Simulation summary

We ran SG4 on In3VO4 [Imm2] and found that its electron effective mass m* is 0.50 m_e. We ran WC on lead germanide (PbGe₅) [Imm2, orthorhombic] and found that its formation energy is 0.11 eV/atom. We ran hybrid DFT (HSE06) on lead cadmium tin antimonide (PbCdSn₂Sb₄) [I4̄, tetragonal] and found that its atomic volume is 37.9 Å^3/atom. We ran DFT (PBEsol) on In4Ga3N2As5 [R3m] and found that its frequency of the lowest Γ-point optical mode (negative values denote imaginary frequencies) is 24.47 1/cm. We ran WC on lead tin selenide (PbSn₃Se₄) [Cmmm, orthorhombic] and found that its atomic volume is 27.4 Å^3/atom. When Hg₃STe₂ [Imm2, orthorhombic] is calculated with PET-MAD-S 1.6 (machine-learned potential), the frequency of the lowest Γ-point optical mode (negative values denote imaginary frequencies) is 19.01 1/cm. When hafnium zirconium oxide (HfZr₃O₈) [P1, triclinic] is calculated with MACE-MPA-0 (machine-learned potential), the formation energy is -3.58 eV/atom. When Ge₄SSe₃ [R3̄m, rhombohedral] is calculated with DFT (r2SCAN), the atomic volume is 21.5 Å^3/atom. When K2Mg2SbP [P4mm] (1 + 1 superlattice) is calculated with DFT (r2SCAN), the mass per unit volume is 2.727 g/cm³, the ⟨d_NN⟩ is 2.994 Å, the unit-cell edge length a is 4.626 Å, the cell length c is 7.955 Å, the average distance from P to its 4 nearest neighbors is 2.682 Å and the average distance from Sb to its 4 nearest neighbors is 2.867 Å. We ran DFT (r2SCAN) on ilmenite-type ZnGeO3 [R-3] (-1.5% biaxial strain in the (11-20) plane) and found that its strain energy is 4.880 meV atom⁻¹ and its average in-plane stress (σ_xx + σ_yy)/2 (tensile > 0) is -5.410 GPa. When Mg₂Cd₂TeS₃ [Cm, monoclinic] is calculated with r2SCAN0, the computed energy gap is 2.81 eV. When CuAl₂Se₃I [Cm, monoclinic] (at 4 gigapascals) is calculated with DFT (r2SCAN), the computed direct band gap is 1.720 eV. We ran PET-MAD-S 1.6 (machine-learned potential) on titanium vanadium tungsten silicide (TiVWSi₆) [Fmm2, orthorhombic] and found that its atomic volume is 13.2 Å^3/atom. When MgSnO₃ (magnesium metastannate) [P2₁/m, monoclinic] (uniaxially strained by -2.4% along [010]) is calculated with DFT (PBEsol), the frequency of the lowest Γ-point optical mode (negative values denote imaginary frequencies) is 90.73 1/cm. We ran SevenNet-0 (machine-learned potential) on the Ni-Au-In compound NiAuIn₄ [P4/mmm, tetragonal] and found that its bulk modulus is 65 GPa. We ran DFT (PBEsol) on A15 Nb₃Sb (at 4 gigapascals) and found that its atomic volume is 17.6 Å^3/atom. In the lab, Nb3Sb (Pm-3n) at ambient pressure shows a volume of 18.19 Å³/atom (diffraction).